DFT results

Fe2SBr2 (space group Cmc2_1) | r2SCAN+rVV10 | cell volume per atom: 20.9 A^3/atom
Cu6Sn (space group P21/m) | r2SCAN meta-GGA | cell volume per atom: 13.5 A^3/atom
CuFeSc2O5 (space group P-6m2) | r2SCAN+U | cell volume per atom: 12.0 A^3/atom
TlCu3Ti2S5 (space group P2_1/m) | DFT (PBEsol) | cell volume per atom: 16.6 A^3/atom
Ga2Sn2O5 (space group Cccm) | r2SCAN+rVV10 | cell volume per atom: 15.2 A^3/atom
Ho4Ga2AlSi2 (space group Cmcm) | r2SCAN meta-GGA | cell volume per atom: 21.7 A^3/atom
Pd5C3Bi (space group P-3) | r2SCAN meta-GGA | cell volume per atom: 14.4 A^3/atom
NiCoIr2O6 (space group I41/amd) | r2SCAN+U | cell volume per atom: 11.6 A^3/atom
AlSnN (space group P3m1) | r2SCAN+rVV10 | cell volume per atom: 15.7 A^3/atom
Bi3O2S3 (space group I4/mmm) | r2SCAN+D4 | cell volume per atom: 20.6 A^3/atom; vs observed: volume 20.31 Å³/atom (diffraction)
HfNb2O7 (space group C2/c) | r2SCAN+rVV10 | cell volume per atom: 12.1 A^3/atom
calcium dicarbide (CaC2) (space group P2) | r2SCAN meta-GGA | cell volume per atom: 16.2 A^3/atom; vs observed: CaC2 (P-1): volume 16.32 Å³/atom (diffraction)
GaAl2MoTe6 (space group P1) | r2SCAN+rVV10 | cell volume per atom: 30.5 A^3/atom
rutile (titanium(IV) oxide) | r2SCAN+rVV10 | cell volume per atom: 10.3 A^3/atom; vs observed: volume 10.41 Å³/atom (diffraction)
MnPtSi (space group P-62m) | r2SCAN meta-GGA | cell volume per atom: 14.5 A^3/atom
SrNi4CuSi3 (space group Cmcm) | r2SCAN meta-GGA | cell volume per atom: 14.2 A^3/atom
CaAlSi4N7 (space group P6_3mc) | r2SCAN meta-GGA | cell volume per atom: 10.2 A^3/atom
tetragonal inverse Heusler Mn2RhSn | r2SCAN meta-GGA | cell volume per atom: 15.7 A^3/atom
scandium monogermanide (ScGe) (space group Cmcm) | r2SCAN meta-GGA | cell volume per atom: 19.1 A^3/atom
ScHfSi (space group Pmc2_1) | r2SCAN meta-GGA | cell volume per atom: 19.6 A^3/atom
Ag2GeRuS4 (space group P2/m), nonmagnetic calculation | r2SCAN+rVV10 | cell volume per atom: 19.6 A^3/atom
Ti2RhCu2Ge2Si2 (space group Pnma), no spin | r2SCAN meta-GGA | cell volume per atom: 14.6 A^3/atom
Pd2SnRuTe6 (space group Pm) | r2SCAN+rVV10 | cell volume per atom: 24.7 A^3/atom
ZnW2O5 (space group P1) | r2SCAN meta-GGA | cell volume per atom: 11.1 A^3/atom
Hf4Ta3 (space group P6/mmm) | r2SCAN meta-GGA | cell volume per atom: 20.5 A^3/atom
BaGa2TiO6 (space group R-3m) | r2SCAN meta-GGA | cell volume per atom: 11.9 A^3/atom
MoSi2O7 (space group P2_1) | r2SCAN+rVV10 | cell volume per atom: 12.8 A^3/atom
GeSbAsSe5 (space group R3m) | r2SCAN+rVV10 | cell volume per atom: 24.0 A^3/atom
LaPtNbO6 (space group P312) | r2SCAN meta-GGA | cell volume per atom: 13.9 A^3/atom
potassium trichloridocuprate(II) (KCuCl3) (space group Cmcm) | r2SCAN+U | cell volume per atom: 23.6 A^3/atom; vs observed: KCuCl3 (P21/c): volume 24.06 Å³/atom (diffraction)
MgZnBeO3 (space group Cmc21) | r2SCAN meta-GGA | cell volume per atom: 8.7 A^3/atom
MgTaO (space group C2/m) | r2SCAN meta-GGA | cell volume per atom: 12.3 A^3/atom